Q: What does HSE12s give for the (11-20) MoZnF<sub>6</sub> surface (R-3) (slab thickness = 10.4 Å)?
A: The theoretical band gap E<sub>g</sub> is 1.96 eV.

Task: estimate the TM result for the (11-20) BiSnIn surface (P3m1) (slab thickness = 3.4 Å).
Answer: theoretical band gap E<sub>g</sub> 0.00 eV

Q: What does mBEEF give for the (101) RuCaB surface (P4/nmm) (slab thickness = 10.6 Å)?
A: The theoretical band gap E<sub>g</sub> is 0.00 eV.

Task: estimate the DFT (LDA) result for the (0001) surface of CoPt2Al4 (R-3m) (6.8 Å film).
Answer: theoretical band gap E<sub>g</sub> 0.00 eV

Task: estimate the DFT (r2SCAN) result for the (010) Bi<sub>5</sub>Sb<sub>7</sub> surface (Cm) (slab thickness = 19.9 Å).
Answer: theoretical band gap E<sub>g</sub> 0.36 eV

Task: estimate the DFT-PBEsol result for Na2BeGeSe4 (I-4).
Answer: theoretical band gap E<sub>g</sub> 1.92 eV

Q: What does PBEsol+DMFT give for the (11-20) NiFeGe surface (P6<sub>3</sub>/mmc) (slab thickness = 8.0 Å) (remark: not the ground state)?
A: The theoretical band gap E<sub>g</sub> is 0.00 eV.

Task: estimate the hybrid DFT (HSE06) result for Pt<sub>2</sub>MnZr (I-4m2).
Answer: theoretical band gap E<sub>g</sub> 0.00 eV

Task: estimate the DFT-PBEsol result for the (10-10) BiInO<sub>2</sub> surface (P6<sub>3</sub>/mmc) (slab thickness = 11.6 Å).
Answer: theoretical band gap E<sub>g</sub> 0.00 eV

Task: estimate the DD-r2SCANH result for TiCl2 (Cm).
Answer: theoretical band gap E<sub>g</sub> 1.36 eV

Task: estimate the DFT-PBEsol result for the (100) InCu<sub>2</sub>LaGe surface (P4/nmm) (slab thickness = 4.3 Å).
Answer: theoretical band gap E<sub>g</sub> 0.00 eV

Measurements on TaYO4 (P2/c) find an optical gap of 5.1 eV (at an unstated temperature, from absorption and luminescence, on a powder).
Task: estimate the TASK result for M'-type TaYO<sub>4</sub>.
Answer: theoretical band gap E<sub>g</sub> 5.19 eV

Q: What does hybrid DFT (HSE06) give for the (100) TaHfScO<sub>6</sub> surface (P4<sub>2</sub>nm) (slab thickness = 7.2 Å)?
A: The theoretical band gap E<sub>g</sub> is 5.06 eV.

Q: What does HSEsol give for PbClBr (Pnma)?
A: The theoretical band gap E<sub>g</sub> is 4.25 eV.

Task: estimate the HSE06+D3 result for a two-dimensional crystal of Sn<sub>2</sub>CdI<sub>6</sub> (C2/m) (1L).
Answer: theoretical band gap E<sub>g</sub> 2.68 eV

Q: What does MS-B86bl give for ZrTeS<sub>4</sub> (C2/m)?
A: The theoretical band gap E<sub>g</sub> is 1.15 eV.

Q: What does hybrid DFT (HSE06) give for Cs2CaCd2S4 (C2/m)?
A: The theoretical band gap E<sub>g</sub> is 2.99 eV.

Task: estimate the r2SCAN+D3(BJ)-ATM result for BiScO<sub>3</sub> (Pnma).
Answer: theoretical band gap E<sub>g</sub> 3.39 eV

Experimentally, bulk SiTe (amorphous) has an optical gap of 1.24 eV (mobility edge to mobility edge transition, pump-probe reflectivity).
Task: estimate the HSEsol result for a two-dimensional crystal of SiTe (C2) (layer count 3).
Answer: theoretical band gap E<sub>g</sub> 0.89 eV

Task: estimate the hybrid DFT (HSE06) result for a (0001) film of V (about 11 Å thick, with Ti for the outermost V).
Answer: theoretical band gap E<sub>g</sub> 0.00 eV

Q: What does hybrid DFT (HSE06) give for the (100) surface of YAuCuSi2 (I-4m2) (8.1 Å film)?
A: The theoretical band gap E<sub>g</sub> is 0.00 eV.

Task: estimate the HISS+SOC result for AlIn<sub>2</sub>PSb<sub>2</sub> (I-4m2).
Answer: theoretical band gap E<sub>g</sub> 1.01 eV

Q: What does hybrid DFT (HSE06) give for the (010) surface of NiAuZn3 (P21/m) (5.5 Å film)?
A: The theoretical band gap E<sub>g</sub> is 0.00 eV.

Task: estimate the hybrid DFT (HSE06) result for AlZnLa (Imm2).
Answer: theoretical band gap E<sub>g</sub> 0.00 eV